Simulation summary

When lithium bismuthate (LiBiO3) [R-3c] is calculated with PBE, the density ρ is 7.068 g/cm^3, the average nearest-neighbor distance is 1.966 Å, the lattice constant a is 5.452 Å, the lattice parameter c is 14.45 Å and the mean Bi-site bond distance (CN = 6) is 2.138 Å. We ran rVV10 on orthorhombic germanium(II) sulfide and found that its density ρ is 3.913 g/cm^3, its average nearest-neighbor distance is 2.487 Å, its lattice constant a is 10.81 Å, its lattice parameter b is 3.727 Å, its lattice parameter c is 4.411 Å and its mean Ge-site bond distance (CN = 3) is 2.488 Å. Experiment gives it a density of 4.24 g/cm³ (orthorhombic) and a = 10.44, b = 3.65, c = 4.3 Å (diffraction, on the paper's own axes).